Simulation summary

compound & space group & case & theory & result & experiment \\
\hline
wurtzite CdSe & P63mc & -0.5% biaxial strain in the (10-10) plane & r²SCAN & mean atomic volume 28.7 Å³/atom & unstrained CdSe (P63mc): volume = 28.05 Å³/atom (diffraction) \\
In₅GaAs₃PSb₂ & P1 & - & GGA-PBEsol & E_f -0.14 eV per atom & - \\